| crystal | symmetry | method | remark | result | measured |
|---|---|---|---|---|---|
| Al$_4$PtAcSi$_2$ | P4/mmm, tetragonal | r²SCAN | - | mean Bader charge (Ac) 1.58 e; mean Bader charge (Pt) -4.55 e; mean Bader charge (Al) 1.74 e; mean Bader charge (Si) -1.98 e | - |
| In$_2$CuLiTe$_4$ | I-4, tetragonal | r2SCAN+rVV10 | - | electron effective mass 0.14 electron masses | - |
| TaYbEu$_2$O$_6$ | C2/m, monoclinic | r²SCAN | - | theoretical band gap with spin-orbit coupling 0.00 eV | - |
| GaAu$_6$Ba$_2$Si | Fm-3m, cubic | r²SCAN | - | colour CIELAB (L*) 64; colour CIELAB (a*) 21; colour CIELAB (b*) -4; colour CIELAB (C*) 22 | - |
| SrMo$_2$O$_{11}$Se$_2$ | P-1, triclinic | GW (G0W0 from r2SCAN) | - | theoretical band gap 4.61 eV | - |
| MgSc | P4/nmm, tetragonal | r²SCAN | - | elastic constant (C11) 99.9 GPa; elastic constant (C12) 7.3 GPa; elastic constant (C13) 38.4 GPa; elastic constant (C33) 65.8 GPa; elastic constant (C44) 57.1 GPa; elastic constant (C66) 16.0 GPa | - |
| SrMgZn2Ga2 | P-3m1 | r²SCAN | metallic, and in good metals electrons carry most of the heat | electronic thermal conductivity by Wiedemann Franz at 300 K 37 W/(m K); bulk over shear modulus 1.55; longitudinal sound speed 4.48 km/s; transverse sound speed 2.64 km/s; mean sound speed 2.92 km/s; Debye temperature 317 K; minimum lattice thermal conductivity 0.72 W/(m K) | - |
| ZnRhLaSi$_2$ | I-4m2, tetragonal | r²SCAN | - | colour CIELAB (L*) 74; colour CIELAB (a*) -1; colour CIELAB (b*) -1; colour CIELAB (C*) 2 | - |
| GaIrZr$_4$ | P4/mcc, tetragonal | r²SCAN | - | magnetic moment 0.00 μB per atom | - |
| Ta2V3Mo3 | Immm | r²SCAN | - | bulk modulus 219 GPa | - |
| Ta3SeI7 | P63mc | r2SCAN+rVV10 | - | electron mass (in the ab plane) 2.1 m_e; electron mass (along c) 0.69 m_e | - |
| ZnMgSr | P2$_1$/c, monoclinic | r²SCAN | - | mean Bader basin volume (Sr) 22.9 Å³; mean Bader basin volume (Mg) 19.8 Å³; mean Bader basin volume (Zn) 41.2 Å³ | - |
| Au$_6$RhMn$_2$ | C2/m, monoclinic | r²SCAN | - | largest spin moment within a sphere 4.21 μB | - |
| Zn$_3$Au$_4$Ba$_2$Ge | P-4m2, tetragonal | r²SCAN | - | states at the Fermi level 0.35 per eV per atom | - |
| In$_6$Pd$_4$Ba | I-42m, tetragonal | r²SCAN | - | colour CIELAB (L*) 82; colour CIELAB (a*) 0.00; colour CIELAB (b*) 2; colour CIELAB (C*) 2 | - |
| GaAu$_6$Ca | P4/mmm, tetragonal | r²SCAN | - | volume 20.2 Å³ per atom | - |
| Y3NiHg2In3 | P-62m | r²SCAN | - | electrons per atom (filled shells, Y 4d) 2.2; band centre from the Fermi level (filled shells, Y 4d) -2.13 eV; electrons per atom (filled shells, Ni 3d) 8.9; band centre from the Fermi level (filled shells, Ni 3d) -1.71 eV; electrons per atom (filled shells, Hg 5d) 9.8; band centre from the Fermi level (filled shells, Hg 5d) -8.03 eV | - |
| BaNb$_2$O$_{11}$P$_2$ | R-3c, rhombohedral | HSE | - | theoretical band gap 4.17 eV | BaNb2O11P2 (R-3m): band gap 3.55 eV (powder, UV/Vis spectroscopy) |
| tetragonal BaPbO3 | I4/mcm | r²SCAN | - | gap slope with pressure 7.7 meV/GPa; theoretical gap slope with log volume -0.91 eV; theoretical least direct gap slope with log volume -0.91 eV; hydrostatic bulk modulus 118 GPa | - |
| C10H6Cl4GaNSe2 | P-1 | r2SCAN+rVV10 | - | hole mass (along a) 2.0 m_e; hole mass (at 4° from b) 12 m_e | - |
| C$_{10}$H$_{14}$CoN$_8$O$_2$ | C2/m, monoclinic | r2SCAN+rVV10 | - | hole mass (along b) 8.9 m_e; hole mass (along a) 24 m_e | - |
| CoHgCs$_2$Cl$_6$ | Fm-3m, cubic | r2SCAN+U+rVV10 | - | electron density of states mass 0.27 m_e; effective density of conduction states at 300 K 3.5e+18 per cm³; distance to the next conduction band of its spin 1.16 eV; hole mass 0.62 m_e; hole density of states mass 1.4 m_e; effective density of valence states at 300 K 4.3e+19 per cm³ | - |
| FrNaAg2Po2 | P-3m1 | r2SCAN+rVV10 | - | electron mass (in the ab plane) 0.033 m_e; electron mass (along c) 0.098 m_e | - |
| Ag$_7$SrF$_{12}$ | Cm, monoclinic | r²SCAN | - | states at the Fermi level per eV per atom of its element (Ag 4d) 0.17; states at the Fermi level per eV per atom of its element (Sr 4d) 0.002; states at the Fermi level per eV per atom of its element (F 2p) 0.052 | - |
| C$_{10}$H$_{20}$O$_6$ | P2$_1$, monoclinic | r2SCAN+rVV10 | - | mean Bader basin volume (C) 7.3 Å³; mean Bader basin volume (H) 5.7 Å³; mean Bader basin volume (O) 15.2 Å³ | - |
| HfO$_5$S | C2/c, monoclinic | HSE | - | theoretical band gap 6.35 eV | - |
| RhNi$_5$Se$_8$ | F-43m, cubic | r²SCAN | - | formation energy -0.36 eV per atom | - |
| Al$_5$TiZr$_6$ | Immm, orthorhombic | r²SCAN | - | mean Bader basin volume (Zr) 18.3 Å³; mean Bader basin volume (Ti) 15.1 Å³; mean Bader basin volume (Al) 21.6 Å³ | - |
| NiNbTi | Ima2, orthorhombic | r²SCAN | - | unscreened plasma energy of free electrons 3.13 eV; least unscreened plasma energy over polarisations 3.07 eV; lowest plasmon 10.11 eV; plasmonic quality −ε1/ε2 at 633 nm 0.40; sunlight absorbed by an opaque piece 34 %; daylight through a 10 nm film 20 % | - |
| Pd$_7$Ca$_3$Sb$_4$ | C2/m, monoclinic | r²SCAN | - | electrons per atom (filled shells, Pd 4d) 9.4; band centre from the Fermi level (filled shells, Pd 4d) -3.03 eV; electrons per atom (filled shells, Sb 5s) 1.6; band centre from the Fermi level (filled shells, Sb 5s) -9.94 eV; electrons per atom (filled shells, Sb 5p) 3.8; band centre from the Fermi level (filled shells, Sb 5p) -3.41 eV | - |
| TmDyRb$_2$Se$_4$ | P2/m, monoclinic | HSE | 4f levels left out | theoretical least direct gap 2.72 eV | - |
| IrLiCs$_2$H$_6$ | P-3m1, trigonal | HSE | - | theoretical band gap 4.45 eV | - |